HfNbAlC (P-3m1) was studied in r²SCAN, where its E_form equals -0.71 eV/atom.

SnZrO3 (R3m) (+1% biaxial strain in the (0001) plane, other dimensions held) was studied in r²SCAN, where its static relative permittivity equals 23.4.

Mg3FeF8 (Cmmm) (+1.8% shear strain between [010] and [100]) was studied in LDA, where its largest local spin magnetic moment μ_spin equals 3.528 Bohr magnetons.

InP was studied in PBEsol (remark: doubtful), where its ε∞ (isotropic average) equals 12.98 and its polarization-averaged long-wavelength refractive index equals 3.602. Measurements on it find an electronic permittivity of 9.6 (300 K) and a refractive index of 3.21 (approximate).

Within PBE, SnGe5 (C2/m) (+1% biaxial strain in the (001) plane) is found to have a volume per atom of 26.2 Å3/atom.

Within r²SCAN, ordered GeSe0.375Te0.625 (Cm) is found to have a cell length a of 7.682 Å, a lattice parameter b of 4.100 Å, a unit-cell parameter c of 26.79 Å, a mass density of 5.736 g/cm³, a mean nearest-neighbor separation of 2.719 Å and a lattice parameter β (conventional cell) of 92.47 deg.

SnW2MoS8 (P3m1) was studied in MS2 (remark: doubtful: it includes the strain energy of another functional's geometry), where its E_form equals -0.62 eV/atom.

Within PET-OMAD-S (machine-learned potential), ordered Ta0.25Nb0.75P (Pm) (-0.5% uniaxial strain along [001]) is found to have a volume per atom of 16.5 Å3/atom.

ordered W0.5Mo0.5O2 (P-3m1) was studied in LDA, where its calculated Eg equals 0.37 eV.

Ta6NbC7 (Immm) was studied in r2SCAN+rVV10, where its calculated Eg equals 0.00 eV.

Within PBEsol, Zn2GaSi (Fm-3m) (at 12 GPa) (remark: doubtful) is found to have a D(E) averaged from about 0.2 eV below to about 0.2 eV above EF of 0.411 states/eV per atom and an average Fermi velocity of 11.26 10⁵ m/s.

Al2S3 (R-3c) was studied in PET-OMat-S (machine-learned potential), where its lowest q = 0 optical phonon frequency ν_opt (minus sign if imaginary) equals 162.3 cm^-1.

Within RPBE, ZnCo2Ge (Fm-3m) (on the lattice of FeCo2Ge) is found to have a D(E) averaged from about 0.2 eV below to about 0.2 eV above EF of 0.646 states/eV per atom, an average Fermi velocity of 2.950 10⁵ m/s and a largest local spin magnetic moment μ_spin of 0.253 Bohr magnetons.

B4SbP3 (P-43m) (+3% biaxial strain in the (110) plane, other dimensions held) was studied in PBE+D3(BJ), where its calculated Eg equals 0.79 eV.

cubic BaTiO3 (Pm-3m) (+2% biaxial strain in the (001) plane) was studied in rigid-ion Morse (force field), where its strain energy equals 6.257 meV atom⁻¹ and its ⟨σ∥⟩ (tension positive) equals 3.804 GPa.

Within r²SCAN, LiOsO3 (R-3c) (+3% biaxial strain in the (0001) plane) is found to have a lattice strain Δd/d0 of the (0001) planes of -3.294 %.

Within PET-OMat-S (machine-learned potential), LaNi2Sn2 (I4/mmm) is found to have a volume per atom of 21.1 Å3/atom.

Within PBE+D3(BJ), LiAlSi2N4 (I-4) (remark: doubtful) is found to have a hole eff. mass (directional harmonic avg.) of 2.371 m_0.

Within SevenNet-l3i5+D3(BJ) (machine-learned potential), ordered Ba0.5Sr0.5HfO3 (Pmm2) (+2% biaxial strain in the (100) plane) is found to have a strain energy of 12.68 meV atom⁻¹ and a ⟨σ∥⟩ (tension positive) of 6.700 GPa.

ordered Mg0.75Cd0.25O (Pm-3m) was studied in r²SCAN, where its volume per atom equals 10.6 Å3/atom.

SrY2SnO6 (R32) was studied in HSE06@PBE, where its calculated Eg equals 2.76 eV.

Within r²SCAN, orthorhombic CsPbBr3 (Pnma) is found to have a hole eff. mass (directional harmonic avg.) of 1.575 m_0. Measurements on it find a hole mass of 0.26 m_e (angle-resolved photoelectron spectroscopy).

AgCuAl (P3m1) was studied in MS2, where its average Fermi velocity equals 9.360 10⁵ m/s.

ordered WS0.75SeTe0.25 (P3m1) (at 1.5 GPa) was studied in r2SCAN+D3(BJ), where its cell length a equals 3.259 Å, its unit-cell parameter c equals 25.43 Å, its mass density equals 9.051 g/cm³, its mean nearest-neighbor separation equals 2.492 Å, its shortest Se–neighbor distance in the first coordination shell equals 2.513 Å and its longest Se–neighbour distance in the first coordination sphere equals 2.527 Å.

Ga7AlAs6Sb2 (Pm) was studied in MACE-MPA-0 (machine-learned potential), where its incompressibility equals 57 GPa.

Within PBE, Ti3Nb2Mn7 (P-3m1) is found to have a cell length a of 4.861 Å and a unit-cell parameter c of 7.899 Å.

Within PET-OMat-S (machine-learned potential), AgAuBr2 (R-3m) (remark: without LO-TO splitting) is found to have an ω_max(Γ) of 122 cm^-1.

Within PBEsol, Pb2TiNbO6 (P4/mmm) (-4.5% uniaxial strain along [110], other dimensions held) is found to have a mean nearest-neighbor separation of 2.100 Å, a shortest Pb–neighbor distance in the first coordination shell of 2.686 Å and a longest Pb–neighbour distance in the first coordination sphere of 2.887 Å.

Hf3Ta2 (P3m1) was studied in LDA, where its D(E) averaged from about 0.2 eV below to about 0.2 eV above EF equals 1.378 states/eV per atom.

ZnGeSi2P4 (I-4) was studied in PET-MAD-S 1.6 (machine-learned potential) (remark: doubtful: it relaxed to a cell whose proportions differ from the given one's by over 8%), where its E_form equals -0.07 eV/atom.

Within PET-MAD-S 1.6+D3(BJ) (machine-learned potential), ordered In0.2Ga0.4Al0.4As (Cm) is found to have a volume per atom of 23.5 Å3/atom.

Within r2SCAN+rVV10, ordered Si0.5Ge0.5 (P63/mmc) (remark: doubtful: it includes the strain energy of another functional's geometry) is found to have an energy relative to the I-4m2 phase of 430.9 meV atom⁻¹.